Crystal & Space group & Case & measured & Functional & Remark & Result \\
\hline
Sr$_{2}$HfMnO$_{6}$ & P4/mmm & initial space group P4/mmm & - & GGA-PBEsol & not the ground state & E$_{f}$ -2.80 eV per atom \\
Sr$_{2}$ZrNbO$_{6}$ & P4/mmm & - & - & GGA-PBE & - & E$_{f}$ -3.01 eV per atom \\
Bi1 Ge1 Sb1 Te4 & - & freestanding sheet, +0.5% biaxial strain in its plane & - & GGA-PBEsol & - & theoretical bandgap energy 0.29 eV \\
In$_{2}$GaAlSe$_{6}$ & P$\bar{6}$m2 & - & - & PBEsol+D3 & - & E$_{f}$ -0.51 eV per atom \\
hexagonal WO3 & P6/mmm & - & WO3 (P21/c): smallest direct gap = 3.5 eV (direct optical gap, photoelectrochemical) & GGA-PBE & - & theoretical minimum vertical band gap 1.363 eV \\
BaSrZr2O6 & Amm2 & - & - & SCAN & doubtful & hole eff. mass (directional harmonic avg.) 1.357 m_0 \\
LuCo$_{3}$Ag$_{2}$ & P6/mmm & - & - & GGA-PBEsol & - & E$_{f}$ 0.10 eV per atom \\
Pb$_{2}$SnZrO$_{6}$ & P4/mmm & - & - & r²SCAN & doubtful & avg. NN distance r$_{NN}$ 2.221 Å; average distance from the Sn site to its 6 nearest neighbors 2.048 Å \\
Cd$_{3}$ZnSe$_{2}$Te$_{2}$ & P3m1 & - & - & r²SCAN & - & theoretical bandgap energy 0.53 eV \\
Ge$_{2}$Y$_{2}$Te$_{5}$ & P$\bar{3}$m1 & - & - & LDA & - & E$_{f}$ -0.78 eV per atom \\
Co$_{2}$FeSi & Fm$\bar{3}$m & - & formation enthalpy = -154 kJ/mol (powder, 298 K, high-temperature direct synthesis calorimetry) & GGA-PBE & - & E$_{f}$ -0.36 eV per atom \\
rocksalt magnesium sulfide & - & at a pressure of 10 GPa & MgS (Fm-3m) at ambient pressure: volume = 17.61 Å³/atom (diffraction) & r²SCAN+D3(BJ)-ATM & - & V/N 15.7 Å³ per atom \\
platinum ditelluride & P$\bar{3}$m1 & - & PtTe2 (layered 1T, P-3m1): band gap = 0.5 eV (monolayer, scanning tunneling spectroscopy) & HSEsol & - & theoretical bandgap energy 0.00 eV \\
HfRu$_{2}$IrO$_{8}$ & Pmmm & - & - & GGA-PBE & - & E$_{f}$ -1.54 eV per atom \\
Pt3SeS5 & - & sheet, +1.5% biaxial strain in its plane & - & GGA-PBEsol & doubtful & electron affinity χ 4.74 eV \\
Hf2ZrNbO8 & Pmm2 & - & - & GGA-PBEsol & - & lattice constant a 3.561 Å; unit-cell parameter b 3.561 Å; lattice constant c 10.19 Å; theoretical density 8.598 g/cm³; avg. NN distance r$_{NN}$ 2.063 Å \\
Bi$_{2}$FeAlO$_{6}$ & R3 & - & - & r²SCAN & not the ground state & magnetization M 0.50 μB/atom \\
Ga$_{2}$AlAs$_{3}$ & I$\bar{4}$m2 & - & - & LDA & - & V/N 22.3 Å³ per atom \\
TaVN$_{2}$ & Amm2 & +1.6% (001) biaxial strain & - & GGA-PBEsol & - & density of states within about 0.2 eV of the Fermi energy 0.101 states/eV per atom \\
Fe$_{3}$NiB$_{2}$ & Cmcm & +1% (001) biaxial strain & - & r²SCAN & - & distance from Fe to its farthest first-shell neighbor 2.754 Å; out-of-plane strain ε$_{⊥}$ for the (001) orientation -0.900 % \\
ordered Sn$_{0.5}$Ge$_{0.5}$TiO$_{4}$ & P3 & P = 1.5 GPa & - & r²SCAN & - & lattice constant a 5.408 Å; lattice constant c 9.744 Å; theoretical density 2.793 g/cm³; avg. NN distance r$_{NN}$ 1.781 Å; d$_{min}$(O–first shell) 1.717 Å; distance from O to its farthest first-shell neighbor 1.935 Å \\
Au$_{2}$P$_{3}$ & C2/m & - & a = 5.863, b = 14.439, c = 4.674 Å (X-ray diffraction, on the paper's own axes) & GGA-PBE & - & lattice constant a 5.921 Å; unit-cell parameter b 14.56 Å; lattice constant c 4.758 Å; theoretical density 8.283 g/cm³; avg. NN distance r$_{NN}$ 2.281 Å; β (conventional cell) 107.9 degrees \\
V3S2 & R32 & - & - & LDA & - & V/N 13.5 Å³ per atom \\
La$_{2}$ScInO$_{6}$ & P2$_{1}$/c & -2.4% (001) biaxial strain & - & GGA-PBEsol & - & V/N 13.2 Å³ per atom \\
Hf$_{3}$SnO$_{8}$ & Amm2 & - & - & PW91 & - & theoretical minimum vertical band gap 3.135 eV \\
In$_{2}$Ga$_{3}$AlN$_{6}$ & P3m1 & - & - & GGA-PBEsol & - & lattice constant a 3.281 Å; lattice constant c 16.14 Å; theoretical density 6.066 g/cm³; avg. NN distance r$_{NN}$ 1.959 Å \\
Pb$_{3}$HfZr$_{2}$S$_{9}$ & P3m1 & - & - & MACE-MPA-0 (machine-learned potential) & - & V/N 26.1 Å³ per atom \\
WMoN$_{2}$ & P3m1 & - & - & PET-OMAD-S (machine-learned potential) & - & minimum optical phonon frequency ω$_{min}$ at the Γ point (imaginary modes negative) 55.55 cm^-1 \\
wurtzite indium antimonide & - & strained +0.75% in shear between [0001] and [11$\bar{2}$0] & - & GGA-PBEsol & - & minimum optical phonon frequency ω$_{min}$ at the Γ point (imaginary modes negative) 28.35 cm^-1 \\
C40 VSi2 & P6422 & -4.5% uniaxial strain along [11-20], other dimensions held & - & r²SCAN & - & density of states within about 0.2 eV of the Fermi energy 0.549 states/eV per atom \\
GaAlBN$_{3}$ & P3m1 & - & - & PBE0 & - & theoretical minimum vertical band gap 5.307 eV \\
Pt$_{3}$IrGe$_{2}$Si$_{2}$ & Pm & +1.5% (010) biaxial strain & - & GGA-PBEsol & - & density of states within about 0.2 eV of the Fermi energy 0.253 states/eV per atom; strain energy per atom 4.511 meV atom⁻¹; average of the two in-plane principal stresses (tension taken as positive) 3.224 GPa \\